According to DFT-PBEsol, CoCu (R-3m) has a DOS near EF (about ±0.4 eV) of 0.977 states/eV per atom, a spin polarisation near the Fermi level of -63.51 % and a highest spin magnetic moment among all atomic sites of 1.611 μB. At the PBE+U level, KCoSn3O8 (Cm, #8) shows an atomic volume of 13.2 Å³/atom. At the mBJ level, Cd4Hg2SSe5 (P3m1) (+0.5% uniaxial strain along [0001]) shows a computed band gap of 0.97 eV. According to MACE-MPA-0 (machine-learned potential), TaNb3P4 (Imm2) has an E_f of -0.97 eV/atom. At the MACE-MPA-0 (machine-learned potential) level, GeHfO4 (P6_3mc, #186) shows an atomic volume of 25.5 Å³/atom. Experimentally, GeHfO4 (I41/a) has a volume of 10.34 Å³/atom (diffraction). According to LAK, HfTiN2 (P4/mmm, #123) (+1.5% equibiaxial strain in (001)) has an atomic volume of 11.1 Å³/atom. According to rev-vdW-DF2, Si5C4Ge (I-4, #82) (+1% equibiaxial strain in (001), other strain components zero) has a total energy per atom referenced to zero strain of 2.981 meV atom⁻¹ and an average in-plane stress (tensile positive) of 3.832 GPa. According to DFT-PBEsol, Nb2VRe (P2/m) has a DOS near EF (about ±0.2 eV) of 0.748 states/eV per atom and a mean Fermi velocity ⟨vF⟩ of 5.109 10⁵ m/s. At the DFT-PBE level, Al2TaNbN4O2 (P1, #1) (+1% equibiaxial strain in (001)) shows an atomic volume of 16.7 Å³/atom. At the r2SCAN+rVV10 level, Be4I5Br3 (P1, #1) (at p = 0.5 GPa) (remark: doubtful) shows an electron band mass of 0.84 m₀. According to DFT-r2SCAN, PtNi7Ge7Si (Cm, #8) (-0.8% equibiaxial strain in (001)) has a DOS near EF (about ±0.4 eV) of 0.286 states/eV per atom, a total energy per atom referenced to zero strain of 1.015 meV atom⁻¹ and an average in-plane stress (tensile positive) of -1.624 GPa. According to GW (G0W0 from PBE), YInSi2O7 (C2, #5) has a computed band gap of 5.87 eV.